At the PBE+D3(BJ) level, a neutral Zn antisite on the Sn site (ZnSn) (site 2 of 3) in triclinic Sn3ZnO4 (P-1) (supercell size: 32 atoms) shows a computed widest DOS gap near the Fermi level E_F of 0.992 eV and a computed E_LUMO − E_HOMO of 0.992 eV.
At the HSE03 level, Nb at the Ti position (NbTi) in rutile TiO2 (P42/mnm) (substitution level 1/8) (remark: doubtful: the moment doesn't fit the electron count, so bands are partly filled on this k-mesh) shows a computed widest DOS gap near the Fermi level E_F of 2.951 eV, a computed E_LUMO − E_HOMO of 0.000 eV, a net spin magnetization integrated over the cell of 0.752 μ_B and a largest atomic spin magnetic moment of 0.119 μ_B. Measurements on undoped TiO2 (rutile, P42/mnm) find a band gap of 3.1 eV (bulk).
According to HSE06, Ag at the Cu position (AgCu) in monoclinic ordered CuInSe0.5S1.5 (C2) (substitution level 1/8) has a computed widest DOS gap near the Fermi level E_F of 1.129 eV and a computed E_LUMO − E_HOMO of 1.129 eV. When CuInSe0.5S1.5 (alloy, I-42d) is measured, the band gap is 1.33 eV (film, 295 K, optical transmission).
According to HSE06+D3(BJ)-ATM, In2AlP2As (P3m1) has a computed widest DOS gap near the Fermi level E_F of 1.454 eV and a computed E_LUMO − E_HOMO of 1.454 eV.
According to HSE06, trigonal Pb2SnS2Te (P3m1) has a computed widest DOS gap near the Fermi level E_F of 0.673 eV and a computed E_LUMO − E_HOMO of 0.673 eV.
According to PBE+D3, cubic Au2S (Pn-3m) has a computed widest DOS gap near the Fermi level E_F of 2.153 eV and a computed E_LUMO − E_HOMO of 2.153 eV.
According to PBE, monoclinic AlBN2 (Cm) has a computed widest DOS gap near the Fermi level E_F of 2.192 eV and a computed E_LUMO − E_HOMO of 2.192 eV.
At the PBE0@PBE level, LiBC (P63/mmc) shows a computed widest DOS gap near the Fermi level E_F of 2.341 eV and a computed E_LUMO − E_HOMO of 2.341 eV.
According to B3LYP, trigonal ordered WS1.5Se0.5 (P3m1) has a computed widest DOS gap near the Fermi level E_F of 1.896 eV and a computed E_LUMO − E_HOMO of 1.896 eV.
At the PBEsol level, S at the N position (SN) (next to 3 Ge) in hexagonal ordered Ge1.5Si1.5N4 (P-6) (substitution level 1/16) shows a computed widest DOS gap near the Fermi level E_F of 1.981 eV and a computed E_LUMO − E_HOMO of 0.000 eV.
According to PBEsol, a neutral O vacancy defect (VO) (next to 1 Hf, 1 Sn and 1 Ti) in orthorhombic Hf2TiSnO8 (Immm) (supercell size: 24 atoms) has a computed widest DOS gap near the Fermi level E_F of 1.091 eV and a computed E_LUMO − E_HOMO of 1.091 eV.
At the r²SCAN+rVV10 level, neutral Li at an interstitial site (Li_i) in 2H-WSe2 (biaxially strained by +1% in the (0001) plane, cell of 24 atoms) shows a computed widest DOS gap near the Fermi level E_F of 0.900 eV and a computed E_LUMO − E_HOMO of 0.000 eV. As measured, undoped WSe2 (P63/mmc) has a band gap of 1.21 eV (indirect, bulk).
At the PBE+D3 level, rhombohedral SnZnSe2 (R3m) shows a computed widest DOS gap near the Fermi level E_F of 0.469 eV and a computed E_LUMO − E_HOMO of 0.469 eV.
At the PBE0 level, orthorhombic CaAgPO4 (Cmcm) shows a computed widest DOS gap near the Fermi level E_F of 4.503 eV and a computed E_LUMO − E_HOMO of 4.503 eV.
At the mBJ level, As substituting for O (next to 1 Cd, 1 Mg and 2 Zn) in MgCd2ZnO4 (Pm) (6.25% As) (remark: doubtful) shows a computed widest DOS gap near the Fermi level E_F of 1.161 eV.
At the HSE06@PBE level, a neutral Al vacancy in wurtzite AlN (P63mc) (36-atom cell) shows a computed widest DOS gap near the Fermi level E_F of 3.048 eV, a computed E_LUMO − E_HOMO of 0.813 eV, a net spin magnetization integrated over the cell of 3 μ_B and a largest atomic spin magnetic moment of 0.221 μ_B. Measurements on undoped AlN (2H, P63mc) find a band gap of 6.2 eV (300 K).
According to revPBE, neutral H at an interstitial site (H_i) in 4H-ZnS (supercell size: 32 atoms) has a computed widest DOS gap near the Fermi level E_F of 1.585 eV and a computed E_LUMO − E_HOMO of 0.071 eV. In the lab, undoped ZnS (4H, P63mc) shows a band gap of 3.85 eV.
According to PBEsol, a neutral Ge antisite on the Si site (GeSi) in monoclinic Y2GeSiO7 (Cm) (supercell size: 55 atoms) has a computed widest DOS gap near the Fermi level E_F of 4.357 eV and a computed E_LUMO − E_HOMO of 4.357 eV.
At the PBE0@PBE level, rhombohedral ordered Ga0.5Al0.5P0.75As0.25 (R3m) shows a computed widest DOS gap near the Fermi level E_F of 2.731 eV and a computed E_LUMO − E_HOMO of 2.731 eV.
According to HSEsol, a neutral Zn vacancy defect (VZn) (site 2 of 2) in trigonal MgZn2S3 (P3m1) (supercell size: 24 atoms) has a computed widest DOS gap near the Fermi level E_F of 2.675 eV, a computed E_LUMO − E_HOMO of 0.084 eV and a largest atomic spin magnetic moment of 0.328 μ_B.
At the WC level, rhombohedral ordered SnS1.25Se0.75 (R3m) shows a computed widest DOS gap near the Fermi level E_F of 0.434 eV and a computed E_LUMO − E_HOMO of 0.434 eV. Experiment gives SnS1.25Se0.75 (alloy, P-3m1) an optical gap of 1.71 eV (300 K, piezoreflectance).
According to PBEsol, monoclinic CuCrO2 (C2/m) has a computed widest DOS gap near the Fermi level E_F of 1.167 eV and a computed E_LUMO − E_HOMO of 1.167 eV. Experiment gives CuCrO2 (R-3m) a band gap of 3.2 eV.
According to PBEsol+D3(BJ), CdI2-type MgCl2 (biaxially strained by +1% in the (0001) plane) has a computed widest DOS gap near the Fermi level E_F of 5.030 eV and a computed E_LUMO − E_HOMO of 5.030 eV. Experimentally, unstrained MgCl2 (R-3m) has a band gap of 9.2 eV.
At the PBE level, a neutral O vacancy defect (VO) (site 3 of 6) in orthorhombic Hf2ZrMoO8 (Amm2) (supercell size: 24 atoms) shows a computed widest DOS gap near the Fermi level E_F of 1.304 eV and a computed E_LUMO − E_HOMO of 0.950 eV.